First-principles data

r2SCAN meta-GGA predicts that CrV2NbN4 (space group R3m) has an a-axis lattice constant of 3.001 Å, a unit cell dimension c of 29.20 Å, a volumetric mass density of 6.623 g/cm³ and a mean distance to the closest neighbouring atom of 2.095 Å. r2SCAN meta-GGA gives δ′-NbN (under an applied pressure of 1.5 GPa) an a-axis lattice constant of 2.921 Å, a unit cell dimension c of 5.840 Å, a volumetric mass density of 8.227 g/cm³ and a mean distance to the closest neighbouring atom of 2.231 Å. When NbN (hexagonal, P63/mmc) at ambient pressure is measured, a = 2.968, c = 5.548 Å. When NbN (δ, cubic, B1 (rock-salt), Fm-3m) at ambient pressure is measured, the density is 8.47 g/cm³ (calculated from X-ray lattice constants). r2SCAN meta-GGA predicts that Sr2ZrPdO6 (space group Fm-3m) has an a-axis lattice constant of 8.053 Å, a volumetric mass density of 5.964 g/cm³ and a mean distance to the closest neighbouring atom of 2.157 Å. r2SCAN+D3(BJ) predicts that Hf5S6Te4 (space group P3m1) has an a-axis lattice constant of 3.749 Å, a unit cell dimension c of 31.37 Å, a volumetric mass density of 6.937 g/cm³, a mean distance to the closest neighbouring atom of 2.626 Å, a shortest Hf–neighbor distance in the first coordination shell of 2.524 Å and a longest Hf–X distance (X = first-shell neighbor) of 2.565 Å. GGA-PBEsol predicts that In2AlF6 (space group C2/m) has an a-axis lattice constant of 7.855 Å, a lattice parameter b of 7.218 Å, a unit cell dimension c of 4.800 Å, a volumetric mass density of 4.918 g/cm³, a mean distance to the closest neighbouring atom of 1.882 Å and a conventional unit cell angle β of 113.1 degrees. GGA-PBEsol gives TaCo2 (space group Fd-3m) (uniaxial strain ε = -4.5% along [111]) an a-axis lattice constant of 6.604 Å, a volumetric mass density of 13.82 g/cm³, a mean distance to the closest neighbouring atom of 2.410 Å, a shortest Co–neighbor distance in the first coordination shell of 2.289 Å, a longest Co–X distance (X = first-shell neighbor) of 2.379 Å and an average lateral strain of 1.300 %. When unstrained TaCo2 (α, MgZn2 type, P63/mmc) is measured, the density is 12.73 g/cm³ (X-ray density, X-ray diffraction). When unstrained TaCo2 (β, f.c.c., Fd-3m) is measured, a = 6.729 Å. rVV10 predicts that C32H30O8S2 (space group P-1) (at 0.5 GPa) has an a-axis lattice constant of 4.961 Å, a lattice parameter b of 10.32 Å, a unit cell dimension c of 13.26 Å, a volumetric mass density of 1.523 g/cm³, a mean distance to the closest neighbouring atom of 1.164 Å and a shortest C–neighbor distance in the first coordination shell of 1.086 Å. In the lab, C32H30O8S2 (P-1) shows a = 5.055, b = 10.551, c = 13.479 Å (single crystal, 100 K, single-crystal X-ray diffraction, on the paper's own axes). r2SCAN+rVV10 gives PdTeO3 (space group P21/m) (biaxially strained by +1% in the (001) plane) an a-axis lattice constant of 3.921 Å, a lattice parameter b of 6.299 Å, a unit cell dimension c of 6.316 Å, a volumetric mass density of 6.145 g/cm³, a mean distance to the closest neighbouring atom of 1.930 Å and a shortest Te–neighbor distance in the first coordination shell of 1.890 Å. r2SCAN meta-GGA gives HfZr3TiO10 (space group R3m) an a-axis lattice constant of 3.567 Å, a unit cell dimension c of 43.21 Å, a volumetric mass density of 6.905 g/cm³ and a mean distance to the closest neighbouring atom of 2.142 Å. HSE06 hybrid DFT predicts that stannite-type Cu2ZnSiTe4 (biaxially strained by +1.6% in the (001) plane) has an a-axis lattice constant of 6.089 Å, a unit cell dimension c of 11.76 Å, a volumetric mass density of 5.566 g/cm³, a mean distance to the closest neighbouring atom of 2.579 Å, a shortest Zn–neighbor distance in the first coordination shell of 2.711 Å and a longest Zn–X distance (X = first-shell neighbor) of 2.711 Å. Measurements on unstrained Cu2ZnSiTe4 (stannite, I-42m) find a density of 5.77 g/cm³ (300 K, X-ray). Measurements on unstrained Cu2ZnSiTe4 (tetragonal, I-42m) find a = 5.972 Å. r2SCAN meta-GGA gives Pb2Ti4O9F2 (space group C2/m) (biaxially strained by -2% in the (010) plane) an a-axis lattice constant of 14.47 Å, a lattice parameter b of 3.880 Å, a unit cell dimension c of 10.06 Å, a volumetric mass density of 6.332 g/cm³, a mean distance to the closest neighbouring atom of 1.978 Å and a shortest O–neighbor distance in the first coordination shell of 1.766 Å. In the lab, Pb2Ti4O9F2 (C2/m) shows a = 14.63, b = 3.83 Å (powder, synchrotron X-ray Rietveld refinement, on the paper's own axes). r2SCAN meta-GGA gives NaCu3S2 (space group R-3m) an a-axis lattice constant of 3.890 Å, a unit cell dimension c of 22.41 Å, a volumetric mass density of 4.712 g/cm³ and a mean distance to the closest neighbouring atom of 2.441 Å.